Computed values

compound	space group	case	experiment	theory	result
Nb7Ni	R-3m	+0.5% uniaxial strain along [11-20]	-	DFT-HSE06	near-Fermi-level density of states (DOS, window half-width ≈ 0.4 eV) 0.735 states/eV per atom; strain-induced change in total energy 0.177 meV atom⁻¹; tension-positive uniaxial stress 0.763 GPa
Li9Zn2	C2/m	-	-	DFT-HSE06	near-Fermi-level density of states (DOS, window half-width ≈ 0.4 eV) 0.345 states/eV per atom
Ti2S2TeSe	Pmc21	-	-	rev-vdW-DF2	near-Fermi-level density of states (DOS, window half-width ≈ 0.4 eV) 0.405 states/eV per atom
Co5PdAl6	Cmmm	-	-	MS-B86bl	near-Fermi-level density of states (DOS, window half-width ≈ 0.4 eV) 0.381 states/eV per atom; near-EF spin polarization 49.41 %; largest single-site spin moment (m_max) 0.640 μB
Ti2NbSn	P42/mmc	-	-	DFT-r2SCAN	near-Fermi-level density of states (DOS, window half-width ≈ 0.4 eV) 1.104 states/eV per atom; near-EF spin polarization 1.28 %; largest single-site spin moment (m_max) 0.677 μB
ordered TiSe0.5S0.5	P-3m1	-	-	r2SCAN+rVV10	near-Fermi-level density of states (DOS, window half-width ≈ 0.4 eV) 0.638 states/eV per atom
FePtPd2	P3m1	spins parallel	-	MS-B86bl	near-Fermi-level density of states (DOS, window half-width ≈ 0.4 eV) 0.911 states/eV per atom; near-EF spin polarization -15.44 %; largest single-site spin moment (m_max) 3.116 μB
TiCo2Al	P4/mmm	-	TiCo2Al (Fm-3m): ordered moment = 0.35 μB (for Co)	DFT-PBEsol	near-Fermi-level density of states (DOS, window half-width ≈ 0.4 eV) 0.753 states/eV per atom; near-EF spin polarization 10.10 %; largest single-site spin moment (m_max) 0.252 μB
TaGa2O4	Imma	-	-	DFT-PBEsol	near-Fermi-level density of states (DOS, window half-width ≈ 0.4 eV) 0.212 states/eV per atom
ordered SnS1.25Te0.75	P3m1	+2% uniaxial strain along [1-100], other dimensions held	-	rev-vdW-DF2	near-Fermi-level density of states (DOS, window half-width ≈ 0.4 eV) 0.348 states/eV per atom; strain-induced change in total energy 2.195 meV atom⁻¹; tension-positive uniaxial stress 1.471 GPa
TaMo3S8	Imm2	on the lattice of TaMo3Se8	-	rev-vdW-DF2	near-Fermi-level density of states (DOS, window half-width ≈ 0.4 eV) 0.278 states/eV per atom
Ba3Nb2SnO9	P-3m1	-1% biaxial strain in the (10-10) plane	-	DFT-PBEsol	near-Fermi-level density of states (DOS, window half-width ≈ 0.4 eV) 0.277 states/eV per atom; strain-induced change in total energy 2.847 meV atom⁻¹; average in-plane stress (σxx + σyy)/2 (tensile > 0) -3.140 GPa
Ag3BiO4	P1	-	-	HISS+SOC	near-Fermi-level density of states (DOS, window half-width ≈ 0.4 eV) 0.273 states/eV per atom
Li3MgMo2Pd18	I4mm	-	-	DFT-r2SCAN	near-Fermi-level density of states (DOS, window half-width ≈ 0.4 eV) 0.842 states/eV per atom
CaZn	Pm-3m	-	-	DFT (LDA)	near-Fermi-level density of states (DOS, window half-width ≈ 0.4 eV) 0.698 states/eV per atom
CoPt6Pd5	Cmmm	-	-	DFT-PBEsol	near-Fermi-level density of states (DOS, window half-width ≈ 0.4 eV) 1.407 states/eV per atom; near-EF spin polarization -19.74 %; largest single-site spin moment (m_max) 2.101 μB